Calculated properties

Crystal & Symmetry & Functional & Result & measured \\
\hline
Pt6Si2Ge & P-6, No. 174 & PET-OMAD-S (machine-learned potential) & shear modulus (Hill average) 46.30 GPa; Young's modulus (Hill average) 129.7 GPa; highest zone-centre vibration of the computed cell 365.6 cm⁻¹; Poisson's ratio (Hill average) 0.400; longitudinal speed of sound in a polycrystal 4.119 km/s; transverse speed of sound in a polycrystal 1.679 km/s & - \\
FeCo2Pt & Pmmm, No. 47 & MACE-MPA-0 (machine-learned potential) & shear modulus (Hill average) 73.63 GPa; Young's modulus (Hill average) 195.6 GPa; Poisson's ratio (Hill average) 0.328; longitudinal speed of sound in a polycrystal 4.864 km/s; transverse speed of sound in a polycrystal 2.461 km/s; elastic Debye temperature 353.1 K & - \\
FeCoNi & Imm2 & MACE-MPA-0 (machine-learned potential) & shear modulus (Hill average) 72.19 GPa; Young's modulus (Hill average) 190.0 GPa; Poisson's ratio (Hill average) 0.316; longitudinal speed of sound in a polycrystal 5.610 km/s; transverse speed of sound in a polycrystal 2.910 km/s; elastic Debye temperature 432.6 K & FeCoNi (alloy, Fm-3m): Young's modulus 174 GPa (isotropic average from single-crystal sound velocities), Poisson's ratio 0.34 (isotropic average from single-crystal sound velocities); FeCoNi (Fm-3m): shear modulus 60 GPa (polycrystal) \\
AlSb & F-43m & r²SCAN & shear modulus (Hill average) 32.29 GPa; Young's modulus (Hill average) 81.25 GPa; elastic constant C11 86.11 GPa; elastic constant C12 40.90 GPa; elastic constant C44 41.01 GPa & shear modulus 31.9 GPa, Young's modulus 79.4 GPa (zincblende, isotropic polycrystal average), C11 89.39 GPa (sphalerite, 300 K, ultrasonic wave propagation), C12 43.4 GPa (cubic), C44 41.6 GPa (300 K) \\